Crystal	Space group	Case	Method	Remark	Result	expt.
Ba8HfZrO12	R-3	-	DFT-PBEsol	-	directional harmonic mean hole mass ⟨1/m_h*⟩⁻¹ 0.944 mₑ; energy relative to the composition-weighted average of Ba₄HfO₆ and Ba₄ZrO₆ in their R3̄c forms 0.007 meV atom⁻¹	-
ordered GeS₀.₅Se₀.₅	Pmc2₁	free-standing 2D crystal, thickness 1 layer	DFT (LDA)	-	directional harmonic mean hole mass ⟨1/m_h*⟩⁻¹ 0.301 mₑ	-
Be₃SSeTe₂Zn	Cm	-	r2SCAN+rVV10	-	directional harmonic mean hole mass ⟨1/m_h*⟩⁻¹ 0.327 mₑ; shear modulus (VRH average) 42.88 GPa; Young's modulus (Voigt–Reuss–Hill average) 106.7 GPa; frequency of the highest optical mode at Γ in the computed cell 557.1 cm⁻¹; energy relative to the composition-weighted average of Be₃ZnSSe₃ and Be₃ZnSTe₃ in their R3m forms 21.40 meV atom⁻¹	-
ordered CdS₀.₂₅Te₀.₇₅	Pmm2	-	DFT (LDA)	doubtful	directional harmonic mean hole mass ⟨1/m_h*⟩⁻¹ 0.126 mₑ	-
ordered GaTe₀.₅Se₀.₅	P6₃mc	free-standing 2D crystal, 2-layer	rev-vdW-DF2	-	directional harmonic mean hole mass ⟨1/m_h*⟩⁻¹ 0.205 mₑ	-
HfZrGe2O8	I-4	-	DFT (LDA)	doubtful	directional harmonic mean hole mass ⟨1/m_h*⟩⁻¹ 1.450 mₑ	-
CaGeH₂O₄	I4̄2d	-	WC	-	directional harmonic mean hole mass ⟨1/m_h*⟩⁻¹ 2.563 mₑ	-
AsBr₃P₂Zn₆	P2	-	DFT-PBEsol	-	directional harmonic mean hole mass ⟨1/m_h*⟩⁻¹ 0.285 mₑ	-
Al₃As₂InSb₂	Pmm2	-	DFT-PBE	-	directional harmonic mean hole mass ⟨1/m_h*⟩⁻¹ 0.117 mₑ; shear modulus (VRH average) 30.17 GPa; Young's modulus (Voigt–Reuss–Hill average) 76.06 GPa; VRH Poisson's ratio 0.260; Vickers hardness predicted by an empirical model 4.556 GPa; longitudinal wave speed c_L in a polycrystal 4.631 km s⁻¹	-
MgZn2Cd3O6	Cm	-	DFT-PBEsol	-	directional harmonic mean hole mass ⟨1/m_h*⟩⁻¹ 0.312 mₑ; energy relative to the composition-weighted average of MgZn₅O₆ and MgCd₅O₆ in their P31m forms 3.561 meV atom⁻¹	-
Ca4Cl5F3	P-43m	-	DFT-r2SCAN	doubtful	directional harmonic mean hole mass ⟨1/m_h*⟩⁻¹ 1.018 mₑ	-
Ga₈S₂Se₅Te	-	free-standing 2D crystal	DFT-r2SCAN	-	directional harmonic mean hole mass ⟨1/m_h*⟩⁻¹ 0.276 mₑ; mixing enthalpy ΔH_mix with respect to Ga₈Se₅S₃ and Ga₈Se₅Te₃ in the same 2D structure 4.788 meV atom⁻¹	-
Ge₄OSSeTe	Pm	-	MS2	doubtful	directional harmonic mean hole mass ⟨1/m_h*⟩⁻¹ 1.292 mₑ	-
indium monosulfide (InS)	P6₃/mmc	free-standing 2D crystal, thickness 1 layer	r2SCAN+rVV10	-	directional harmonic mean hole mass ⟨1/m_h*⟩⁻¹ 4.036 mₑ	-
BiCrO3	R32	-	DFT-PBE	-	directional harmonic mean hole mass ⟨1/m_h*⟩⁻¹ 0.770 mₑ; largest atomic spin magnetic moment 2.839 μB	BiCrO3 (monoclinic distorted perovskite, C2/c): ordered moment 2.55 μB (powder, for Cr, neutron diffraction)
LaO₈Si₂Ta	I4̄m2	-	revPBE	doubtful	directional harmonic mean hole mass ⟨1/m_h*⟩⁻¹ 1.337 mₑ	-